Simulation summary

Formula  Space group  System  Functional  Remark  Result  experiment
Bi<sub>2</sub>Te<sub>2</sub>Se  -  2D slab, +0.8% biaxial strain in its plane  PBEsol  without LO-TO splitting  top zone-centre optical mode 156 cm^-1  -
ordered Ga<sub>0.5</sub>Sc<sub>0.5</sub>N  No. 156  -  HSE06  -  computed E<sub>g</sub> (direct) 3.431 eV  -
CdMg4SSe4  Imm2  -  PET-OMat-S (machine-learned potential)  without LO-TO splitting  top zone-centre optical mode 337 cm^-1  -
ScBN<sub>2</sub>  No. 141  at 5 GPa  PBEsol  -  average volume per atom 9.4 Å^3/atom  -
beta-GaS  -  +3% biaxial strain in the (0001) plane, other dimensions held  PET-MAD-S 1.6+D3(BJ) (machine-learned potential)  -  lowest optical phonon frequency at Γ (imaginary shown as negative) 22.61 cm^-1  -
PbO  -  2D slab, on the lattice of SnO  r²SCAN  doubtful: two programs disagree under PBEsol  average nearest-neighbor distance at the 3-coordinate Pb site 2.240 Å  -
MnTiSr<sub>2</sub>O<sub>6</sub>  No. 123  at 8 GPa  PBE  not the ground state  computed band-gap energy 0.00 eV  -
CrAgSe<sub>2</sub>  No. 160  on the lattice of AgCrS2  PBEsol  -  D(E) averaged from about 0.2 eV below to about 0.2 eV above E<sub>F</sub> 0.186 states/eV per atom; avg. Fermi velocity v<sub>F</sub> 2.555 10⁵ m/s; near-E<sub>F</sub> spin polarization 7.96 %; maximum site-projected spin moment 2.736 Bohr magnetons  unstrained CrAgSe2 (layered R3m, ordered Ag): ordered moment = 2.58 μB (for Cr, 1.5 K, neutron powder diffraction)
ordered Sc<sub>0.5</sub>In<sub>0.5</sub>N  No. 187  +3.6% uniaxial strain along [0001]  PET-OMat-S (machine-learned potential)  -  average volume per atom 14.7 Å^3/atom  -
TiH<sub>2</sub>Br<sub>2</sub>  No. 65  -  PBE+D3(BJ)  -  average volume per atom 22.1 Å^3/atom  -
ordered Zr<sub>0.25</sub>Ti<sub>0.75</sub>Si<sub>0.75</sub>Ge<sub>0.25</sub>  No. 6  -  r²SCAN  doubtful: it includes the strain energy of another functional's geometry  E<sub>f</sub> -0.78 eV per atom  -
NaCrSe2  R-3m  -  PBEsol  without LO-TO splitting  top zone-centre optical mode 263 cm^-1  -
Sr2Cu3InO7  Pmmm  at 4 GPa  PBEsol  -  computed band-gap energy 0.00 eV  -
perovskite MnCaO<sub>3</sub>  No. 62  -  HSE06  not the ground state  total magnetic moment per atom 0.60 μB/atom  -
SbSe<sub>3</sub>  No. 123  -  PBE  -  D(E) averaged from about 0.2 eV below to about 0.2 eV above E<sub>F</sub> 0.559 states/eV per atom  -
Dion–Jacobson layered perovskite Nb<sub>2</sub>LaCsO<sub>7</sub>  -  +1.5% uniaxial strain along [001]  MACE-MPA-0 (machine-learned potential)  -  average volume per atom 16.4 Å^3/atom  unstrained Nb2LaCsO7 (P4/mmm): volume = 15.49 Å³/atom (296 K, diffraction)
CaZnGeBi<sub>2</sub>  No. 187  -  LAK  -  D(E) averaged from about 0.2 eV below to about 0.2 eV above E<sub>F</sub> 0.394 states/eV per atom  -
half-Heusler BiNiLu  No. 216  -  PET-OMat-S (machine-learned potential)  -  average volume per atom 21.8 Å^3/atom  -
ordered Cd<sub>0.8</sub>Hg<sub>0.2</sub>Se<sub>0.4</sub>Te<sub>0.6</sub>  No. 44  +1% biaxial strain in the (100) plane  PBE  -  strain energy 1.308 meV per atom; avg. in-plane stress (+ = tension) 0.602 GPa  -
Sb<sub>2</sub>Te<sub>3</sub>  -  2D slab  PBEsol  -  in-plane ⟨Y<sub>2D</sub>⟩ 58.69 N/m  -
Tl5Ga3  C2/m  -  LDA  -  DOS at the Fermi level 0.505 states/eV per atom  -
Al<sub>3</sub>Ni<sub>3</sub>PtCo  No. 6  -  PBEsol  -  lattice parameter a 6.266 Å; lattice parameter b 2.769 Å; lattice constant c 6.271 Å; crystal density 8.937 g/cc; average distance from each atom to its closest neighbor 2.439 Å; angle β between the conventional lattice vectors a and c 119.2 deg  -
Sn<sub>8</sub>CuSb  No. 21  -  MACE-MPA-0 (machine-learned potential)  -  average volume per atom 27.0 Å^3/atom  -
CuMg<sub>2</sub>O<sub>3</sub>  No. 71  -0.8% uniaxial strain along [010]  PBE  -  average volume per atom 9.6 Å^3/atom  -